Simulation summary

Crystal	Space group	System	Functional	Remark	Result	lab value
NaI	Fm-3m	(001) surface, 12.8 Å film	r²SCAN	-	conduction band minimum below the vacuum level 1.70 eV	NaI (Fm-3m): electron affinity = 1.5 eV
ordered In0.5Ga0.5S0.5Se0.5	P-6m2	neutral missing Se atom, 32-atom simulation cell	PBE+D3(BJ)	-	mean radial shift ⟨Δr⟩ of the defect's first neighbours (negative if inward) -0.270 Å; maximum atomic displacement in the host lattice 0.278 Å	-
ordered W0.5Mo0.5 (001) surface	Pmmm	15.6-Å-thick slab	EAM (force field)	-	specific surface energy 2.41 J/m²	-
body-centered cubic strontium	-	-	PET-MAD-S 1.6 (machine-learned potential)	-	polycrystalline shear modulus in the Voigt-Reuss-Hill approximation 4.42 GPa; aggregate Young's modulus Y (VRH) 12.09 GPa; c11 15.91 GPa; c12 14.91 GPa; c44 12.43 GPa; VRH Poisson's ratio 0.368	Sr (fcc, Fm-3m): Young's modulus = 15.7 GPa (300 K, annealed); Sr (α (A1), Fm-3m): shear modulus = 6.03 GPa (298 K), Poisson's ratio = 0.28 (298 K)
ZrTiN2Cl2	Pmm2	-	PET-MAD-S 1.6+D3(BJ) (machine-learned potential)	-	volume per atom 18.4 Å3/atom	-
GdCo3B2	P6/mmm	C-on-B substitution, C doping level: 25%	DFT-LDA	doubtful	density of states N(E) averaged over approximately E_F ± 0.4 eV 0.471 states/eV per atom; total magnetization of the cell 0.039 Bohr magnetons; largest atomic spin magnetic moment 6.855 Bohr magnetons; spin polarization near the Fermi level 5.16 %	-
Si3CGe2 (11-20) surface	P3m1	7.3-Å-thick slab	GGA-PBE	-	density of states N(E) averaged over approximately E_F ± 0.2 eV 0.227 states/eV per atom	-
TiGeSi	F222	-	GGA-PBE	-	density of states N(E) averaged over approximately E_F ± 0.2 eV 0.357 states/eV per atom	-
t-hafnium dioxide	-	-	MACE-MPA-0 (machine-learned potential)	-	volume per atom 11.3 Å3/atom	HfO2 (P21/c): volume = 11.53 Å³/atom (diffraction)
Sb4As2PNF2	Cm	-	GGA-PBEsol	doubtful: it includes the strain energy of another functional's geometry	ΔE_f -0.33 eV/atom	-
MoSSe	C2/m	2D form, 2-layer stack	rev-vdW-DF2	-	ionization energy 5.41 eV	-
Sr3Ca4La	Im-3m	-	PET-OMAD-S (machine-learned potential)	-	volume per atom 43.1 Å3/atom	-
Ta3TiC4	Pm-3m	neutral missing C atom (next to 6 Ta), 32-atom simulation cell	GGA-PBE	-	mean radial shift ⟨Δr⟩ of the defect's first neighbours (negative if inward) 0.091 Å; maximum atomic displacement in the host lattice 0.091 Å	-
Ga2AlN3	P3m1	neutral missing Al atom (site 2 of 2), 48-atom simulation cell	WC	-	largest atomic spin magnetic moment 0.237 Bohr magnetons	-
ZrTiNbN3	C2	-	DFT-LDA	-	density of states N(E) averaged over approximately E_F ± 0.4 eV 0.411 states/eV per atom	-
WMo3Se8	P-6m2	-	r²SCAN+D3(BJ)	-	a 3.302 Å; unit-cell parameter c 26.07 Å	-
gold monosulfide (10-10) surface	P63mc	13.2-Å-thick slab	DFT-LDA	-	work function 5.96 eV	-
CoPdNi (11-20) surface	P3m1	5.3-Å-thick slab	r²SCAN	doubtful: it includes the strain energy of another functional's geometry	specific surface energy 1.88 J/m²	-
As2Se2S	-	sheet	HSE06@PBE	-	conduction band minimum below the vacuum level 3.45 eV	-
In2Ga4Se3Te2S	-	sheet	GGA-PBEsol	-	average nearest-neighbor distance ⟨d_NN⟩ 2.473 Å; z_max − z_min of the atomic positions 5.154 Å; a 6.738 Å; lattice parameter b 6.742 Å; average distance from In to its 4 nearest neighbors 2.666 Å; average distance from Ga to its 4 nearest neighbors 2.511 Å	-
B1 zirconium(III) nitride (001) surface	-	6.8-Å-thick slab	r²SCAN	-	specific surface energy 1.56 J/m²	-
B3 magnesium telluride	-	-	PBE+D3	-	electron effective mass m* 0.17 mₑ	-
ordered W0.5Mo0.5VO5	P-4	-	HSE	-	largest atomic spin magnetic moment 0.988 Bohr magnetons	-
CeLaAl2Si2 (010) surface	Imm2	8.5-Å-thick slab	GGA-PBE	-	specific surface energy 1.21 J/m²	-